DFT-HSE06 gives LaAgMo2O8 [I-4, no. 82] (biaxially strained by +3% in the (001) plane, cell otherwise fixed) a calculated direct band gap of 4.248 eV.
TASK gives SrMgAsCl [R3m, no. 160] (remark: doubtful) a harmonic mean of the directional hole effective masses of 0.555 m_0.
mBJ gives CdI2-type GeI2 [P-3m1, no. 164] (biaxially strained by -0.75% in the (0001) plane) a calculated direct band gap of 2.467 eV. When unstrained GeI2 (P-3m1) is measured, the band gap is 2.59 eV (optical measurement).
DFT-PBEsol gives CaNi2GaSi [I4mm, no. 107] a formation energy per atom of -0.57 eV atom⁻¹.
M06 predicts that In5AlN6 [P3m1] has a calculated band gap E_g of 1.54 eV.
DFT-r2SCAN predicts that K2CdBr2Cl2 [C2/m, no. 12] (biaxially strained by -1.5% in the (001) plane) (remark: without LO-TO splitting) has a highest optical phonon frequency at Γ of 229 cm^-1.
DFT-HSE06 predicts that Al2GaP3 [P3m1, no. 156] has a calculated band gap E_g of 2.25 eV.
SCAN+rVV10 gives MoNi2Al [P4/mmm, no. 123] (same cell size and shape as MoRu2Al) a density of states N(E) averaged over approximately E_F ± 0.2 eV of 1.023 states/eV per atom and a Fermi-surface average of v_F of 3.191 10⁵ m/s.
PET-MAD-S 1.6 (machine-learned potential) predicts that Sc4As3Se [Cmmm, no. 65] has a min. optical phonon freq. at Γ (imag. as negative) of 93.31 cm^-1.
DFT-HSE06 predicts that L12 AlPt3 has a density of states N(E) averaged over approximately E_F ± 0.2 eV of 0.562 states/eV per atom and a Fermi-surface average of v_F of 4.547 10⁵ m/s.
DFT-HSE06 predicts that CdZn2HgSeTe3 [Cm] (remark: doubtful: it includes the strain energy of another functional's geometry) has a CdHg3SeTe3–CdZn3SeTe3 mixing energy (R3m endmembers as reference) of 3.153 meV per atom.
WC predicts that fcc Al (ε_[111] = -2.4%, uniaxial) has an in-plane ρ_0 × λ (⊥ c) of 4.854 10⁻¹⁶ Ω m² and a ρ_0λ along c of 5.280 10⁻¹⁶ Ω m².
r2SCAN+D3(BJ) predicts that Al2ZrO5 [Cmcm, no. 63] has a formation energy per atom of -3.39 eV atom⁻¹.
DFT (LDA) gives RbSrH2F [P4/mmm] a harmonic mean of the directional hole effective masses of 0.667 m_0, a Hill-averaged shear modulus G_H of 17.76 GPa, a Young's modulus (Voigt–Reuss–Hill average) of 44.65 GPa, a single-crystal elastic constant C11 of 57.55 GPa and a single-crystal elastic constant C12 of 4.99 GPa.
BEEF-vdW gives MgTi2Ir3 [P4/mmm, no. 123] a density of states N(E) averaged over approximately E_F ± 0.2 eV of 0.618 states/eV per atom.
SevenNet-0 (machine-learned potential) predicts that ReRh2 [Cmcm, no. 63] (remark: without LO-TO splitting) has a highest optical phonon frequency at Γ of 192 cm^-1.
DFT-PBEsol predicts that SrCa3Ge4 [Cm, no. 8] (ε_[100] = -1%, uniaxial) has a volume per atom of 24.9 Å^3/atom.
DFT-r2SCAN predicts that In5SnSb3Te [P1, no. 1] (remark: without LO-TO splitting) has a highest optical phonon frequency at Γ of 189 cm^-1.
DFT-HSE06 predicts that CsIO3 [R3m] (on the lattice of RbIO3) (remark: doubtful: two programs disagree under PBEsol) has a calculated direct band gap of 4.100 eV. Experiment gives unstrained CsIO3 (R3m) a band gap of 4.2 eV (powder).
DFT-r2SCAN gives AgZn3 [I4/mmm, no. 139] (same cell size and shape as PdZn3) a calculated band gap E_g of 0.00 eV. Experiment gives unstrained Ag0.25Zn0.75 (alloy, P63/mmc) a band gap of 0 eV (a metal, no gap).
PET-OMat-S (machine-learned potential) predicts that BaSrZn4In2Ga2 [Amm2, no. 38] (same cell size and shape as BaSrMg4In2Ga2) (remark: without LO-TO splitting) has a highest optical phonon frequency at Γ of 133 cm^-1.
DFT (LDA) predicts that ScNb2Mn3 [P4/mmm, no. 123] (at a pressure of 2 GPa) (remark: doubtful: the result may owe much to the strain of another method's geometry) has a magnetic moment per atom of 0.20 μB/atom.
DFT-r2SCAN gives Ge2BiInTe5 [Cm, no. 8] an average nearest-neighbor distance at the 6-coordinate In site of 3.100 Å.
EAM (force field) gives Zr4Ta4Ag3Au [I4mm, no. 107] (remark: doubtful: it relaxed to a cell whose proportions differ from the given one's by over 8%) a volume per atom of 19.6 Å^3/atom.